Simulation summary

Compound, Space group, Case, Method, Result, expt.
triclinic C26H10N4Se4, No. 2, -, r²SCAN+D3(BJ), heat of formation 0.19 eV atom⁻¹, -
tetragonal Pb2Li2STeF2, No. 99, in the unit cell of Ba2Li2STeF2, HSE06+BSE, median optical transition energy 3.819 eV, -
orthorhombic CaAuIn, No. 62, at p = 2 GPa, r2SCAN, length of lattice vector a 7.292 Å; length of lattice vector b 4.586 Å; unit-cell edge length c 8.351 Å; ρ_calc 8.369 g/cm³; average nearest-neighbour interatomic distance 2.880 Å; minimum first-shell distance around In 2.769 Å, "CaAuIn (Pnma): a = 7.382, b = 4.594, c = 8.394 Å (diffraction, on the paper's own axes)"
tetragonal Ti4RuAu, No. 123, -, SCAN, DOS within ~0.2 eV of EF 0.532 states/eV per atom, -
monoclinic Cu3AlGa2Te6, No. 8, "Cm site ordering, fraction of unlike pairs = 40%", PET-MAD-S 1.6 (machine-learned potential), bulk modulus K 50 GPa, -
La4CuO7, C2/m, at 5 GPa, PET-OMat-S (machine-learned potential), volume per atom 14.7 Å³ per atom, -
rhombohedral In2ScBN4, No. 160, in the unit cell of In2AlBN4, SG4, computed electronic band gap 1.02 eV, -
tetragonal YRh2B2C, No. 139, at p = 20 GPa, optB88-vdW, lowest q = 0 optical phonon frequency ν_opt (minus sign if imaginary) 128.4 cm⁻¹, -